Calculations on GeSi5N8 (space group F-43m) with r2SCAN yield a lowest optical-branch frequency at the BZ center (negative for an imaginary mode) of 298.6 1/cm, a lattice thermal conductivity (κ_xx + κ_yy + κ_zz)/3 at room temperature of 82.12 W/(m·K) and an orientation-averaged phonon thermal conductivity at room temperature for isotopically pure material of 87.53 W/(m·K).
With r2SCAN, we obtain for orthorhombic Al₅Sb₃O₃ (space group Pmm2, No. 25) a ρ of 3.655 g/cm³, an average nearest-neighbor distance of 2.043 Å, a length of lattice vector a of 3.782 Å, a lattice constant b of 11.43 Å, a cell length c of 5.763 Å and an average of the 4 shortest interatomic distances from the Sb site of 2.624 Å.
With r2SCAN, we obtain for SiGe3 (space group R3m) a ρ of 4.630 g/cm³, an average nearest-neighbor distance of 2.418 Å, a length of lattice vector a of 3.966 Å, a cell length c of 38.86 Å and an average of the 4 shortest interatomic distances from the Si site of 2.415 Å.
With PBEsol, we obtain for triclinic Cs₃CuF₆ (space group P-1, No. 2) (pressure: 2 GPa) a calculated energy band gap of 1.0 eV.
Calculations on monoclinic CsRb₂NbSe₃Te (space group Cm, No. 8) with PBEsol yield a Debye temperature from elastic wave velocities of 119.7 K.
With LDA, we obtain for Li3TaO4 (space group C2/m) a calculated lowest direct bandgap of 2.671 eV. As measured, Li3TaO4 (alloy, Fm-3m) has a smallest direct gap of 4.95 eV (diffuse reflectance).
Calculations on ilmenite-type calcium metastannate ((0001) biaxial strain, ε = -1%) with r2SCAN yield a lowest optical-branch frequency at the BZ center (negative for an imaginary mode) of 158.4 1/cm, an orientationally averaged electronic relative permittivity ε_r,∞ of 3.554, an orientationally averaged refractive index in the long-wavelength limit of 1.885 and a linear birefringence (e-ray index minus o-ray index) of -0.071.
With HSE12, we obtain for tetragonal Ta₃Mo₂Co (space group P4/mmm, No. 123) a mean atomic volume of 16 Å³/atom.
Calculations on CdHg2Se2Te (space group Cmc21) with PET-OMAD-S+D3(BJ) (machine-learned potential) (remark: without LO-TO splitting) yield a highest Γ-point phonon frequency of 195 1/cm.
With PET-OMAD-S (machine-learned potential), we obtain for trigonal ZrNb₃Al₂C₂ (space group P3m1, No. 156) a C44 of 117.2 GPa, a ν (Hill average) of 0.224, a longitudinal sound speed in the polycrystalline material of 6.737 km s⁻¹, a polycrystalline shear wave velocity of 4.020 km s⁻¹ and a Debye temperature from elastic wave velocities of 538.2 K.
Calculations on TaWIr6 (space group P-6m2) with HISS+SOC yield a calculated energy band gap of 0.0 eV.
Calculations on KAuCl2 (space group R-3m) with PBEsol (remark: doubtful) yield an orientationally averaged effective hole mass (harmonic average) of 2.022 m0.
With HISS, we obtain for rhombohedral In₅N₂PAs₂ (space group R3m, No. 160) ((0001) biaxial strain, ε = +2.4%) a calculated energy band gap of 0.0 eV.
Calculations on NiC2N2Se2 (space group C2/m) with HSE06 yield a net spin moment of 0.3 μB/atom.
Calculations on BaGeAs (space group P-6m2) with PET-MAD-S 1.6 (machine-learned potential) yield a lowest optical-branch frequency at the BZ center (negative for an imaginary mode) of -81.92 1/cm.
With HSE06, we obtain for D019 Fe3Sn (space group P63/mmc) (+1% uniaxial strain along [1-100], other dimensions held) an electronic density of states near the Fermi level (within about 0.2 eV) of 0.313 states/eV per atom, a spin polarisation of the electronic states near the Fermi level of -23.41 %, a maximum local spin moment of 3.087 μ_B, an elastic strain energy of 0.667 meV per atom and a uniaxial stress (tension positive) of 1.461 GPa. In experiments on unstrained Fe3Sn (P63/mmc), the ordered moment is 2.2 μB (for Fe, saturation magnetisation).
Calculations on monoclinic SrH₂PbO₂BrCl (space group Cm, No. 8) (+1% [100] uniaxial strain) with r2SCAN yield a d_max from Sr to its first coordination shell of 2.559 Å and an average Poisson strain of -0.258 %.
Calculations on rhombohedral RbK₂ScCl₆ (space group R-3, No. 148) (+1% [11-20] uniaxial strain) with PBEsol yield a mean atomic volume of 31 Å³/atom.
With PBEsol, we obtain for monoclinic Au₂CuSn (space group Pm, No. 6) a bulk elastic modulus of 84 GPa.
With PET-OMat-S (machine-learned potential), we obtain for Sc3RuAg2 (space group P4/mmm) (+2% uniaxial strain along [001], other dimensions held) (remark: without LO-TO splitting) a highest Γ-point phonon frequency of 277 1/cm.
With HSE06, we obtain for Hf3VC2Si2 (space group P3m1) a calculated energy band gap of 0.0 eV.
With r2SCAN, we obtain for orthorhombic FrHO (space group Cmc2₁, No. 36) a length of lattice vector a of 4.407 Å, a lattice constant b of 11.75 Å, a cell length c of 4.619 Å, a ρ of 6.663 g/cm³ and an average nearest-neighbor distance of 1.666 Å.
Calculations on rhombohedral LiCa₂AgF₆ (space group R3, No. 146) with PBEsol yield a static relative permittivity of 11.
With HSE06, we obtain for tetragonal Fe₈Co₂SnSi (space group I4/mmm, No. 139) a calculated energy band gap of 0.0 eV.
With PET-OMAD-S (machine-learned potential), we obtain for tetragonal MgNb₂Ni₃ (space group P4/mmm, No. 123) ((001) biaxial strain, ε = +0.8%) a mean atomic volume of 14 Å³/atom.
With r2SCAN, we obtain for monoclinic Pb₄As₂ClBr (space group P2/m, No. 10) an average of the 6 shortest interatomic distances from the Pb site of 3.122 Å.
Calculations on orthorhombic CdBeSSe (space group Pmn2₁, No. 31) ((001) biaxial strain, ε = +1.6%) with SevenNet-0 (machine-learned potential) yield a mean atomic volume of 22 Å³/atom.
With rVV10, we obtain for cubic germanium(II) telluride a ρ of 5.883 g/cm³, an average nearest-neighbor distance of 3.046 Å, a length of lattice vector a of 6.092 Å and an average of the 6 shortest interatomic distances from the Te site of 3.046 Å. Experimentally, GeTe (Fm-3m) has a density of 6.14 g/cm³ (halite) and a = 6.01 Å (rocksalt).
Calculations on trigonal La₂Pd₃NiAl₂ (space group P3m1, No. 156) with r2SCAN yield an electrical resistivity at 300 K of 22 micro-ohm cm.
Calculations on orthorhombic KAuSe (space group Cmcm, No. 63) with r2SCAN yield a lowest optical-branch frequency at the BZ center (negative for an imaginary mode) of 19.89 1/cm.
With r2SCAN, we obtain for chalcopyrite CGSe (space group I-42d, No. 122) ((100) biaxial strain, ε = +1%) an elastic strain energy of 1.185 meV per atom and a mean in-plane stress σ_∥ (positive = tensile) of 0.859 GPa.
Calculations on tetragonal SbSO (space group I4/mmm, No. 139) with mBEEF yield a mean atomic volume of 17 Å³/atom.